First-principles data

## TaZr3S8 (R-3m), ultrathin sheet, 1 ML
rVV10 results
energy of cleavage: 0.37 J/m^2

## 2H-WSe2 (P63/mmc), Cu substituting for W, 1 in 8
r²SCAN+rVV10 results
theoretical largest spacing between adjacent energy levels near the Fermi level: 0.227 eV
theoretical energy gap between occupied and unoccupied states: 0.000 eV
measured: undoped WSe2 (2H, P63/mmc): band gap = 1.2 eV (bulk, indirect)

## Mg4CdTe5 (Cm), neutral Mg vacancy (site 4 of 4), 30-atom cell, from the pure elements
GGA-PBEsol results
E_form: 3.87 eV

## TiHf2S6, neutral sulfur vacancy (VS) in a sheet, 36 atoms/cell
r²SCAN+D3(BJ) results
net spin magnetisation per cell: 2 μB
maximum site-projected spin moment: 0.634 μB

## Y2CI2, hafnium substitutional on yttrium (HfY) in a sheet, 1 out of 14
r²SCAN results
remark: doubtful
net spin magnetisation per cell: 0.331 μB
maximum site-projected spin moment: 0.012 μB

## V3C (Pmmn), neutral carbon interstitial (C_i), supercell size: 32 atoms, chemical potential limit: C-rich
r²SCAN results
E_form: -0.41 eV

## ZrTiPd2Cu2Al2 (P-4m2), Sc substituting for Ti, 1 in 4
PET-MAD-S 1.6 (machine-learned potential) results
substitution energy: -0.54 eV

## chalcopyrite GaCuSe2
GGA-PBEsol results
a-axis lattice constant: 5.590 angstrom
length of lattice vector c: 11.12 angstrom
density ρ: 5.568 g/cm³
mean nearest-neighbor separation: 2.402 angstrom
minimum distance between any two atoms: 2.388 angstrom
measured: a = 5.618, c = 11.01 Å (chalcopyrite, 298 K), density = 5.56 g/cm³ (chalcopyrite)

## AlCuSSe (Cc), arsenic substitutional on sulfur (AsS), 1 out of 10
HSE results
theoretical largest spacing between adjacent energy levels near the Fermi level: 2.267 eV
theoretical energy gap between occupied and unoccupied states: 0.000 eV

## GaHf6P2 (P-62m), (10-10) face, 6.2 Å thick
HSE results
remark: doubtful: it includes the strain energy of another functional's geometry
surface formation energy: 1.95 J/m^2

## Zn4CdS3Te2 (Imm2)
DFT-LDA results
average electron effective mass: 0.11 m_e

## BaSrBiF2 (I4mm), (100) surface, 4.1 Å film
HSE results
remark: doubtful
workfunction: 3.50 eV

## Sr2MgPd4Si3 (P-4m2), neutral Si-on-Pd antisite (site 1 of 3), 40-atom cell
HSE results
DOS near E_F (about ±0.4 eV): 0.383 states/eV per atom

## NiCu2AsS4 (I-42m), silver substitutional on copper (AgCu), 1 out of 8
HSE results
DOS near E_F (about ±0.4 eV): 0.332 states/eV per atom

## CuPdHf2 (P4/mmm), zirconium substitutional on hafnium (ZrHf), 1 out of 16
r²SCAN results
substitution energy: -0.04 eV

## Hg2Yb (P6/mmm), (10-11) face, 10.6 Å thick
GGA-PBEsol results
surface formation energy: 0.75 J/m^2

## Cu2GeS3 (Fdd2), phosphorus substitutional on sulfur (PS) (site 1 of 3), 1 out of 12
SCAN+rVV10 results
remark: doubtful: it includes the strain energy of another functional's geometry
substitution energy: 1.18 eV

## Ni4Ru (I4/m), neutral nickel vacancy (VNi), 30 atoms/cell
r²SCAN+rVV10 results
DOS near E_F (about ±0.4 eV): 1.488 states/eV per atom

## rutile GeO2, tantalum substitutional on germanium (TaGe), 1 out of 16
HSE results
theoretical largest spacing between adjacent energy levels near the Fermi level: 3.667 eV
theoretical energy gap between occupied and unoccupied states: 0.000 eV
measured: undoped GeO2 (rutile, P42/mnm): band gap = 4.68 eV (10 K, optical absorption)

## Cs2ZnSnTe4 (I-42m)
DFT-LDA results
average electron effective mass: 0.42 m_e

## PtLaAs (I41md)
HSE results
remark: doubtful: it includes the strain energy of another functional's geometry
E_form: -1.53 eV per atom

## InCu2Hf (Fm-3m), (110) face, 6.7 Å thick
HSE results
workfunction: 4.57 eV

## tungstenite (WS2) (P63/mmc), ultrathin sheet, number of layers: 2
rev-vdW-DF2 results
average electron effective mass: 0.61 m_e

## AlCaAsO (P63mc), neutral oxygen vacancy (VO), 32-site supercell, all Δμ = 0 relative to the elemental phases
GGA-PBEsol results
E_form: 5.62 eV

## Lu2PbCl2 (R-3m), sheet, 1 layer
r²SCAN+rVV10 results
ionization potential (IP): 3.37 eV

## Ti2SbS (R3m), neutral antimony vacancy (VSb), 52-site supercell, all Δμ = 0 relative to the elemental phases
SevenNet-0 (machine-learned potential) results
E_form: 1.18 eV

## Pt3Sn4 (C2/m), (001) surface, 16.2 Å film
HSE results
theoretical bandgap: 0.00 eV

## AlIn2As2Sb (I-4m2), (100) face, 6.5 Å thick
SCAN+rVV10 results
remark: doubtful: it includes the strain energy of another functional's geometry
surface formation energy: 0.70 J/m^2

## Ga2ZnRhSc4 (R-3m)
vdW-DF2 results
DOS near E_F (about ±0.4 eV): 0.613 states/eV per atom

## AlZnCoRh (F-43m)
DFT-LDA results
remark: doubtful: it includes the strain energy of another functional's geometry
E_form: -0.55 eV per atom

## GeSe (R-3m), ultrathin sheet, number of layers: 2
DFT-LDA results
energy of cleavage: 0.18 J/m^2

## AlIn4P2Sb3 (Imm2), (010) face, 8.8 Å thick
WC results
CBM depth below vacuum: 4.01 eV